DFT results

Ca2WPN5 [Pmc21]; G0W0 with the Wannier-Mott model (from r²SCAN); lowest G₀W₀-BSE excitation energy at Q = 0 1.67 eV
PtGa2MoO6 [Cmmm]; HSE06; net magnetization 0.00 μ_B/atom
Cs2AgIrO5 [Fmm2]; r2SCAN; site magnetic moment (max.) 0.59 μB; saturation magnetisation μ_0M_s 0.00 T; energy of the lowest non-ferromagnetic order relative to the ferromagnetic state -3 meV per magnetic atom
Ra2NbMoO6 [Fm-3m]; r²SCAN+U; density ρ 8.49 g/cc; signed distance to the hull of all other phases (positive above) -68 meV/atom
SbI3Cl6 [C2/m], temperature: 300, doping: 20; scattering in proportion to the density of states in r²SCAN with spin-orbit coupling; n-type Seebeck coefficient S (n = 10²⁰ cm⁻³, T = 300 K, scattering rate ∝ DOS) -201 μV K⁻¹; p-type Seebeck coefficient S (10²⁰ cm⁻³, 300 K, DOS-proportional scattering) 278 μV K⁻¹
WBr2Cl4 [C2/m]; HSEsol; formation energy per atom -0.75 eV atom⁻¹
BaCo5Sb3 [Cmcm]; r2SCAN; site magnetic moment (max.) 2.00 μB; saturation magnetisation μ_0M_s 0.47 T; Fermi-level spin polarization magnitude 12 %; energy of the lowest non-ferromagnetic order relative to the ferromagnetic state 29 meV per magnetic atom
β-Na2S2 [P63/mmc]; r²SCAN+rVV10; formation energy per atom -1.01 eV atom⁻¹; vs experiment: formation enthalpy -398 kJ/mol (powder, 298.15 K, experimental value quoted from the National Bureau of Standards tables)